Computed values

Calculations on Ho2O2Te in I4/mmm, #139 with HSE06+D3 (remark: 4f levels left out) yield a calculated minimum direct band gap of 3.05 eV and a calculated band gap in the presence of spin-orbit coupling of 1.60 eV.

Calculations on ZnAl2Te4 in I-4 with hybrid DFT (HSE06) yield a calculated minimum direct band gap of 2.55 eV.

Calculations on Ga2MgN4Sn in Pmn21, #31 with hybrid DFT (HSE06) yield a calculated minimum direct band gap of 2.57 eV.

With hybrid DFT (HSE06), we obtain for Ca5O12P2Si in P212121, #19 a calculated minimum direct band gap of 6.67 eV. In experiments on Ca5O12P2Si (Pnma), the optical gap is 5.16 eV (powder, diffuse reflectance).

With HSE06+D3, we obtain for MgHg2Cd2Te5 in I-4m2 a calculated minimum direct band gap of 1.16 eV, a calculated band gap in the presence of spin-orbit coupling of 0.87 eV, a density of 6.44 g/cc and an energy relative to the most stable decomposition products of 17 meV atom⁻¹.

With HSE06+D3, we obtain for BiO2 in C2/c, #15 a calculated minimum direct band gap of 2.63 eV, a calculated band gap in the presence of spin-orbit coupling of 2.56 eV, a density of 9.78 g/cc and an energy relative to the most stable decomposition products of 9 meV atom⁻¹. Measurements on it find an optical gap of 2.0 eV (at an unstated temperature) and an optical gap of 2.0 eV (monoclinic, powder, UV-Vis diffuse reflectance).

With hybrid DFT (HSE06), we obtain for HoKTe4 in P4/nbm, #125 (remark: 4f levels left out) a calculated minimum direct band gap of 1.61 eV and a calculated band gap in the presence of spin-orbit coupling of 0.58 eV.

With hybrid DFT (HSE06), we obtain for InAsTe3 in P21/m a calculated minimum direct band gap of 0.46 eV and a calculated band gap in the presence of spin-orbit coupling of 0.13 eV.

With hybrid DFT (HSE06), we obtain for CaMgO2 in Pnma, #62 a calculated minimum direct band gap of 4.98 eV.

With hybrid DFT (HSE06), we obtain for CaHgO2 in R-3m a calculated minimum direct band gap of 4.25 eV and a calculated band gap in the presence of spin-orbit coupling of 3.74 eV.

Calculations on AgMoO6P in P21/c, #14 with hybrid DFT (HSE06) yield a calculated minimum direct band gap of 3.36 eV.

With hybrid DFT (HSE06), we obtain for As2Se2Te in C2/m, #12 a calculated minimum direct band gap of 1.13 eV and a calculated band gap in the presence of spin-orbit coupling of 0.92 eV. Experiment gives As2Se2Te (amorphous) an optical gap of 1.01 eV (optical absorption edge).

With hybrid DFT (HSE06), we obtain for AgIn5Te8 in P-42m, #111 a calculated minimum direct band gap of 1.09 eV and a calculated band gap in the presence of spin-orbit coupling of 0.86 eV. Experimentally, AgIn5Te8 (P-42m) has a band gap of 1.11 eV (optical). Experimentally, AgIn5Te8 (alloy, I-42m) has a band gap of 0.99 eV (UV-vis absorption).

Calculations on GeO5Sc2 in C2/c, #15 with hybrid DFT (HSE06) yield a calculated minimum direct band gap of 6.12 eV, a density of 4.03 g/cc and an energy relative to the most stable decomposition products of 49 meV atom⁻¹.

With r²SCANh, we obtain for Cd2Se3Zn in Imm2, #44 a calculated minimum direct band gap of 1.75 eV, a density of 5.49 g/cc and an energy relative to the most stable decomposition products of 9 meV atom⁻¹. In the lab, Cd2Se3Zn (alloy, P63mc) shows a band gap of 1.99 eV (295 K, photoluminescence).

Calculations on Cd2InLiS4 in Cm, #8 with hybrid DFT (HSE06) yield a calculated minimum direct band gap of 2.34 eV and a calculated band gap in the presence of spin-orbit coupling of 2.33 eV.

With hybrid DFT (HSE06), we obtain for stannite Cu2GeHgTe4 in I-42m, #121 a calculated minimum direct band gap of 0.36 eV and a calculated band gap in the presence of spin-orbit coupling of 0.11 eV.

Calculations on As2Ga2Sr in P2/m, #10 with hybrid DFT (HSE06) yield a calculated minimum direct band gap of 0.83 eV.

Calculations on HgIn2O4 in Fd-3m, #227 with hybrid DFT (HSE06) yield a calculated minimum direct band gap of 1.72 eV.

Calculations on AgBa2LuO4 in P4/mmm, #123 with hybrid DFT (HSE06) yield a calculated minimum direct band gap of 3.27 eV.

With hybrid DFT (HSE06), we obtain for Cr3Cu2S8Ta in R-3m, #166 a calculated minimum direct band gap of 0.51 eV.

With hybrid DFT (HSE06), we obtain for AgGaS3Zn in Cm, #8 a calculated minimum direct band gap of 1.98 eV and a calculated band gap in the presence of spin-orbit coupling of 1.93 eV.

With hybrid DFT (HSE06), we obtain for Ag16CrHg8O32Si7 in P1, #1 a calculated minimum direct band gap of 1.31 eV.

With hybrid DFT (HSE06), we obtain for NO6Ta3 in Cm, #8 a calculated minimum direct band gap of 3.73 eV.